First-principles data

Fe3Ge [#225] / PBEsol / volume: 11.2 Å³/atom [expt.: Fe3Ge (P63/mmc): volume = 12.21 Å³/atom (diffraction)]
HfSnPtSe6 [Cm], neutral H interstitial, 27-atom cell / LDA / calculated widest gap near the Fermi level: 0.634 eV / calculated gap between filled and empty levels: 0.000 eV
Al3AsSb2(10-10) surface [#186], film thickness 11.0 Å / rSCAN (remark: doubtful: it includes the strain energy of another functional's geometry) / surface energy: 0.55 J/m2
RuPt5(1 1 0) surface [#123], film thickness 7.7 Å / PBEsol / work function: 5.64 eV